Computed values

Experimentally, BiSbTe3 (R-3m) has a hole mass of 0.14 m_e (single crystal, cyclotron mass, field normal to sample surface, p-type metallic sample, Shubnikov-de Haas oscillations). According to HSE06 with spin–orbit coupling, BiSbTe₃ (space group R3m, rhombohedral) has a hole mass in the heaviest direction of 0.26 m_e, a hole density of states mass of 0.31 m_e and an effective density of valence states at 300 K of 4.3e+18 per cm³.
According to HSE06 with spin–orbit coupling, Ag2CuAsSe4 (space group I-4) has a hole mass in the heaviest direction of 0.50 m_e, a hole density of states mass of 0.42 m_e and an effective density of valence states at 300 K of 6.7e+18 per cm³.
In experiments on CaMg2Bi2 (P-3m1), the hole mass is 0.46 m_e (single crystal, density-of-states mass from room-temperature Seebeck and Hall data). According to HSE06 with spin–orbit coupling, CaMg2Bi2 (space group P-3m1) has a hole mass in the heaviest direction of 0.43 m_e, a hole density of states mass of 0.21 m_e and an effective density of valence states at 300 K of 2.4e+18 per cm³.
According to HSE06, SrIr₂O₆ (space group P3̄1m, trigonal) has a hole mass in the heaviest direction of 5.0 m_e, a hole density of states mass of 8.4 m_e and an effective density of valence states at 300 K of 6.1e+20 per cm³.
At the HSE06 with spin–orbit coupling level, Ba₄Bi₂O (space group I4mm, tetragonal) shows a hole mass in the heaviest direction of 2.2 m_e, a hole density of states mass of 0.27 m_e and an effective density of valence states at 300 K of 3.5e+18 per cm³.
According to HSE06 with spin–orbit coupling, CuHg₂GaTe₄ (space group I4̄2m, tetragonal) has a hole mass in the heaviest direction of 0.43 m_e, a hole density of states mass of 0.22 m_e and an effective density of valence states at 300 K of 2.6e+18 per cm³.
According to HSE06 with spin–orbit coupling, Ba2Ca2Bi2S (space group I4/mmm) has a hole mass in the heaviest direction of 3.4 m_e, a hole density of states mass of 0.32 m_e and an effective density of valence states at 300 K of 4.5e+18 per cm³.
At the HSE06 level, Cr₂(PO₄)₃ (space group R3̄, rhombohedral) shows a hole mass in the heaviest direction of 32 m_e, a hole density of states mass of 6.4 m_e and an effective density of valence states at 300 K of 4.1e+20 per cm³.
At the HSE06 with spin–orbit coupling level, Cu₃SbS₄ (space group Pmn2₁, orthorhombic) shows a hole mass in the heaviest direction of 1.3 m_e, a hole density of states mass of 1.2 m_e and an effective density of valence states at 300 K of 3.4e+19 per cm³.
According to HSE06 with spin–orbit coupling, Hg₂CdSe₂S (space group Cmc2₁, orthorhombic) has a hole mass in the heaviest direction of 1.2 m_e, a hole density of states mass of 0.78 m_e and an effective density of valence states at 300 K of 1.7e+19 per cm³.
According to HSE06 with spin–orbit coupling, HgCdSe2 (space group R3m) has a hole mass in the heaviest direction of 0.88 m_e, a hole density of states mass of 0.77 m_e and an effective density of valence states at 300 K of 1.7e+19 per cm³.
According to HSE06 with spin–orbit coupling, YBiSe3 (space group R3m) has a hole mass in the heaviest direction of 0.61 m_e, a hole density of states mass of 0.72 m_e and an effective density of valence states at 300 K of 1.5e+19 per cm³.
According to HSE06, Sr₃ZnRhO₆ (space group R3̄c, rhombohedral) has a hole mass in the heaviest direction of 4.0 m_e, a hole density of states mass of 1.7 m_e and an effective density of valence states at 300 K of 5.5e+19 per cm³.
At the HSE06 with spin–orbit coupling level, BeZnGe₂As₄ (space group I4̄2m, tetragonal) shows a hole mass in the heaviest direction of 0.41 m_e, a hole density of states mass of 0.25 m_e and an effective density of valence states at 300 K of 3.2e+18 per cm³.
According to HSE06, LaVOSe2 (space group C2/m) has a hole mass in the heaviest direction of 3.4 m_e, a hole density of states mass of 0.55 m_e and an effective density of valence states at 300 K of 1e+19 per cm³.
At the HSE06 with spin–orbit coupling level, CuHg₂GaSe₄ (space group I4̄2m, tetragonal) shows a hole mass in the heaviest direction of 0.76 m_e, a hole density of states mass of 0.43 m_e and an effective density of valence states at 300 K of 7e+18 per cm³.